Calculated properties

## silver gold oxide (AgAuO$_{2}$) in C2/m, monoclinic
r2SCAN+rVV10 results
computed smallest direct gap: 0.52 eV
bandgap calculated with spin–orbit coupling (SOC): 0.32 eV

## rubidium neptunium iodide (Rb$_{2}$NpI$_{6}$) in R$\bar{3}$, rhombohedral
r2SCAN+rVV10 results
computed smallest direct gap: 1.45 eV
bandgap calculated with spin–orbit coupling (SOC): 1.27 eV

## In(SeH)Se in Pc, monoclinic
r2SCAN+rVV10 results
computed smallest direct gap: 0.98 eV

## Bi$_{6}$ZnO$_{7}$(PO$_{4}$)$_{2}$ in C2, monoclinic
r2SCAN results
computed smallest direct gap: 3.27 eV
bandgap calculated with spin–orbit coupling (SOC): 2.88 eV

## Be$_{2}$GeSiN$_{4}$ in I$\bar{4}$, tetragonal
r2SCAN results
computed smallest direct gap: 4.16 eV

## Ti0.487Zr0.513S2 in P-3m1, random alloy
HSE06 results
computed smallest direct gap: 1.67 eV
computed band-gap bowing: 0.27 eV

## β-magnesium molybdate in C2/m, monoclinic
r2SCAN results
computed smallest direct gap: 4.15 eV
experiment: optical gap 4.97 eV (the energy at which the edge's Urbach tails converge, from 100 to 500 K, by optical absorption, on a single crystal)

## scandium aluminum nitride (ScAl$_{3}$N$_{4}$) in Cm, monoclinic
r2SCAN results
computed smallest direct gap: 4.41 eV